Calculated properties

Compound; Space group; System; Functional; Remark; Result; measured
rhombohedral Sr₃Cr₂O₈; R3̄m; -; r²SCAN; doubtful: the average over energy may be far from the value at the Fermi level itself, and can even change the other way; N(E) within ~0.4 eV of EF 0.381 states/eV per atom; -
monoclinic NaAuTe₂; C2/m; -; HSE; -; N(E) within ~0.2 eV of EF 0.140 states/eV per atom; -
rhombohedral VSn₂S₆; R3̄; -; HSE06+D3(BJ); -; mean atomic volume 20 Å³/atom; -
V3As2; P4/m; -; GGA-PBEsol; -; "N(E) within ~0.4 eV of EF 0.817 states/eV per atom; spin polarisation in the vicinity of the Fermi level 9.86 %; largest atomic spin magnetic moment 0.896 Bohr magnetons"; -
Y2Zr2Rh3; R-3m; +1% biaxial strain in the (0001) plane; GGA-PBEsol; -; mean atomic volume 21 Å³/atom; -
Ge₂Bi₂Te₅; -; atomically thin sheet; HSE; -; calculated band gap 1.3 eV; -
rhombohedral ZnCN₂; R3̄m; -2% [11̄00] uniaxial strain; vdW-DF2; -; mean atomic volume 12 Å³/atom; unstrained ZnCN2 (I-42d): volume 13.16 Å³/atom (293 K, diffraction)
V2AlC MAX phase; P63/mmc; -; vdW-DF2; -; N(E) within ~0.2 eV of EF 0.635 states/eV per atom; -